Q: What does r²SCAN0 give for rhombohedral F48GaTi7Zn8 (R-3, No. 148)?
A: The computed band gap is 1.15 eV.

Task: estimate the DFT (r2SCAN) result for Y5Ga3 (P63/mcm).
Answer: largest atomic moment 0.08 μB, magnetisation 0.05 T and size of the spin polarisation at Fermi level 0.00 %

Task: estimate the DFT (r2SCAN) result for rhombohedral Cu3SSe3Ta (R3m, No. 160).
Answer: shear modulus 25 GPa and Young's modulus 62 GPa

Q: What does DFT (r2SCAN) give for the (10-12) surface of Hf4AlC3 (P63/mmc)?
A: The work function is 3.56 eV.

Q: What does DFT (r2SCAN) give for the (114) tetragonal Ca2P3Pd2Pt2 surface (I-4m2, No. 119)?
A: The surface energy is 1.02 J/m2.

Task: estimate the DFT (r2SCAN) result for cubic Ag3GeO4 (P-43n, No. 218).
Answer: formation energy -0.76 eV/atom

Task: estimate the hybrid DFT (HSE06) result for tetragonal AgCuGeTe4Zn (I-4, No. 82).
Answer: volume 29.1 Å³/atom

Experimentally, Ca3WO6 (P21/c) has a volume of 12.91 Å³/atom (diffraction).
Task: estimate the hybrid DFT (HSE06) result for double perovskite tricalcium tungstate.
Answer: volume 12.9 Å³/atom

Task: estimate the DFT (r2SCAN) result for the (001) monoclinic BiErO6Sr2 surface (P21/c, No. 14) (remark: from the mean of two faces 1.3 eV apart; about 1.3 eV more on a face of like energy; 4f levels left out).
Answer: semilocal electron affinity 2.37 eV and semilocal ionisation energy 5.33 eV

Q: What does DFT (r2SCAN) give for the (130) monoclinic MoO4Tm surface (C2/c, No. 15)?
A: The surface energy is 1.15 J/m2.

Task: estimate the DFT (PBEsol) result for beta-uranium disilicide.
Answer: shear modulus 73 GPa and Young's modulus 186 GPa

Q: What does DFT (r2SCAN) give for A15 Mo3Ga (Pm-3n)?
A: The shear modulus is 127 GPa and the Young's modulus is 326 GPa.

Q: What does r²SCAN+rVV10 give for the (10-11) rhombohedral F48SSe7 surface (R-3, No. 148)?
A: The surface energy is 0.10 J/m2.

Q: What does r²SCAN+rVV10 give for Cu3SI (Pnma)?
A: The volume is 19.2 Å³/atom.

Task: estimate the a hydrogen-like model (on r²SCAN's band mass) result for Ag vacancy in BaAg2GeS4 (I-42m) (remark: a hydrogen-like estimate).
Answer: defect's acceptor level, above the valence-band top 0.07 eV and defect's deepest level, from the nearer band edge 0.07 eV

Q: What does an optimally tuned hybrid (PBE-based) give for rhombohedral Ca2Hf7O16 (R-3, No. 148)?
A: The tuned share of exact exchange at short range is 28.3 % and the spread of the Wannier function that it's tuned on is 1.07 Å².